DFT-PBEsol gives aluminum arsenide (AlAs) (remark: doubtful) an average nearest-neighbor distance of 2.462 Å. HSE06@PBE gives SiC (P-6m2) a calculated bandgap of 1.51 eV. As measured, SiC (3C) has a band gap of 2.3 eV (indirect; same value listed for 0 K and room temperature). GW (G₀W₀@LDA) predicts that LiF (Fm-3m) has a calculated bandgap of 13.99 eV. Measurements on LiF (Fm-3m) find a band gap of 13.6 eV (direct). TPSS gives calcium oxide (CaO) a volume of 14.0 A^3/atom. When CaO (Fm-3m) is measured, the volume is 13.94 Å³/atom (298 K, diffraction).